DFT results

C3H20N4Se10 (space group Fmm2), same cell size and shape as C3H20N4S10 by HSE06+D3 (remark: doubtful) -> hole conductivity effective mass (directional harmonic mean) 2.743 m_0
C4 S6 (space group P21/c) by rVV10 -> hole conductivity effective mass (directional harmonic mean) 1.812 m_0
cadmium tin oxide (CdSn3O4) (space group P4mm) by r2SCAN+rVV10 -> hole conductivity effective mass (directional harmonic mean) 0.854 m_0
Cu2MnHfS4 (space group I-42m), +2% biaxial strain in the (010) plane, other dimensions held by HSE -> hole conductivity effective mass (directional harmonic mean) 1.379 m_0, highest spin magnetic moment among all atomic sites 4.493 μ_B, strain-induced change in total energy 7.389 meV atom⁻¹, average of the two in-plane principal stresses (tension taken as positive) 2.727 GPa
intermetallic Be8CoIrAl2 (space group P-4m2), +1% [100] uniaxial strain by LAK -> hole conductivity effective mass (directional harmonic mean) 0.295 m_0
Ag4 Br1 Cl2 I1 (space group Ama2) by GGA-PBEsol -> hole conductivity effective mass (directional harmonic mean) 0.523 m_0, E − E(I-4 ordering) 7.253 meV atom⁻¹
S7 Se1 Sn3 Ti1 (space group R3m), +1% [0001] uniaxial strain by LAK (remark: doubtful) -> hole conductivity effective mass (directional harmonic mean) 1.008 m_0
wurtzite ZnTe (space group P63mc) by GGA-PBEsol -> hole conductivity effective mass (directional harmonic mean) 0.225 m_0, Voigt–Reuss–Hill shear modulus 23.71 GPa, VRH Young's modulus 61.49 GPa, single-crystal elastic constant C11 84.59 GPa, single-crystal elastic constant C12 37.65 GPa; vs observed: ZnTe (F-43m): shear modulus = 23.4 GPa, Young's modulus = 61.1 GPa; ZnTe (phase not stated): hole mass = 0.6 m_e (weighted average)
I2 O1 Te1 (space group P21/c), under an applied pressure of 1 GPa by rev-vdW-DF2 -> hole conductivity effective mass (directional harmonic mean) 0.902 m_0
C2H8N4O3 (space group P21/c), under an applied pressure of 2 GPa by rVV10 (remark: doubtful) -> hole conductivity effective mass (directional harmonic mean) 3.230 m_0
C4H5IN2O (space group P-1), under an applied pressure of 2 GPa by GLLB-SC -> hole conductivity effective mass (directional harmonic mean) 2.507 m_0
cesium silver gold bromide (Cs8AgAuBr6) (space group Immm) by GGA-PBEsol (remark: doubtful) -> hole conductivity effective mass (directional harmonic mean) 1.747 m_0
Mg1 Se3 Te1 Zn3 (space group P3m1) by r²SCAN -> hole conductivity effective mass (directional harmonic mean) 0.328 m_0
rubidium aluminum phosphide (RbAlP) (space group C2/m) by TASK -> hole conductivity effective mass (directional harmonic mean) 0.551 m_0
lithium aluminum selenide (LiAlSe2) (space group Aem2) by WC (remark: doubtful) -> hole conductivity effective mass (directional harmonic mean) 1.048 m_0
Br3 Ge1 (space group R-3), same cell size and shape as GeI3 by HSE06+D3 (remark: doubtful) -> hole conductivity effective mass (directional harmonic mean) 2.401 m_0
zinc oxide (ZnO) (space group P3m1) by vdW-DF3-opt1 -> hole conductivity effective mass (directional harmonic mean) 0.363 m_0; vs observed: ZnO (P63mc): hole mass = 0.59 m_e (overall value)
ZnInSiN3 (space group Cc), on the lattice of ZnInGeN3 by r²SCAN -> hole conductivity effective mass (directional harmonic mean) 0.817 m_0
beta-TeO2 (space group Pbca), +1.6% uniaxial strain along [001], other dimensions held by rev-vdW-DF2 (remark: doubtful) -> hole conductivity effective mass (directional harmonic mean) 0.906 m_0
beryllium mercury zinc selenide (BeHgZn2Se4) (space group R3m) by r²SCAN -> hole conductivity effective mass (directional harmonic mean) 0.316 m_0
Ag2MgI4 (space group Cmmm) by r²SCAN (remark: doubtful) -> hole conductivity effective mass (directional harmonic mean) 0.442 m_0
lead cadmium oxide (Pb2CdO3) (space group I4/mmm) by GGA-PBEsol -> hole conductivity effective mass (directional harmonic mean) 0.451 m_0
Ir1 S1 Sb1 (space group P21/c) by GGA-PBEsol -> hole conductivity effective mass (directional harmonic mean) 0.410 m_0
C8H6Se2 (space group P21/c), under an applied pressure of 4 GPa by MGGAC -> hole conductivity effective mass (directional harmonic mean) 1.619 m_0